Calculated properties

r2SCAN run on WB2O6 (C2, monoclinic) finished: average volume per atom = 12.3 Å3/atom
r2SCAN run on TmPd2Si2 (I4/mmm, tetragonal) finished: average volume per atom = 16.6 Å3/atom
r2SCAN run on LiScSe2 (P3m1) finished: average volume per atom = 22.5 Å3/atom
r2SCAN run on Li3CaC2 (P-1) finished: average volume per atom = 16.1 Å3/atom
r2SCAN run on Al2Se3 (Cc, monoclinic) finished: average volume per atom = 25.4 Å3/atom; vs experiment: volume 24.63 Å³/atom (diffraction)
r2SCAN+rVV10 run on KAgMgTe2 (I-4m2, tetragonal) finished: average volume per atom = 30.2 Å3/atom
r2SCAN run on TlSbTe2 (R-3m, rhombohedral) finished: average volume per atom = 34.2 Å3/atom; vs experiment: volume 32.93 Å³/atom (diffraction)
r2SCAN+rVV10 run on PtPoI (P4_2/mmc, tetragonal) finished: average volume per atom = 30.8 Å3/atom
r2SCAN run on SrRh3Tl5 (P6/mmm, hexagonal) finished: average volume per atom = 24.5 Å3/atom
r2SCAN+rVV10 run on BaSiSe3 (Cmc2_1, orthorhombic) finished: average volume per atom = 28.1 Å3/atom
r2SCAN run on sudburyite (PdSb) (P6_3/mmc, hexagonal) finished: average volume per atom = 20.6 Å3/atom; vs experiment: volume 20.10 Å³/atom (diffraction)
rev-vdW-DF2 run on CdTaS2 (P-6m2) finished: average volume per atom = 20.5 Å3/atom
r2SCAN+D4 run on 2H-GaS finished: average volume per atom = 21.6 Å3/atom; vs experiment: volume 21.57 Å³/atom (diffraction)
r2SCAN run on Ag2TaVO6 (Pmc2_1, orthorhombic) finished: average volume per atom = 11.9 Å3/atom
r2SCAN+rVV10 run on SrGa2I4 (Cmmm) finished: average volume per atom = 39.3 Å3/atom
PBEsol run on VCoB (Pnma, orthorhombic) finished: average volume per atom = 9.2 Å3/atom
PBE run on L12 Mn3Pt finished: average volume per atom = 12.9 Å3/atom; vs experiment: volume 14.08 Å³/atom (diffraction)
r2SCAN+rVV10 run on GeBr5Cl (P1, triclinic) finished: average volume per atom = 33.4 Å3/atom
r2SCAN run on LiPdH2 (P4/mmm, tetragonal) finished: average volume per atom = 8.8 Å3/atom
r2SCAN+rVV10 run on Sr2MgO2Cl2 (I4/mmm) finished: average volume per atom = 17.7 Å3/atom
r2SCAN+rVV10 run on LiAl2Se3I (Cm, monoclinic) finished: average volume per atom = 26.3 Å3/atom
r2SCAN run on MoReSi4 (P4/mmm) finished: average volume per atom = 13.2 Å3/atom
r2SCAN+D4 run on Li3YBi2Se2S4 (C2/m, monoclinic) finished: average volume per atom = 21.8 Å3/atom
r2SCAN+rVV10 run on Be4AlAsSe4 (R3m) finished: average volume per atom = 18.3 Å3/atom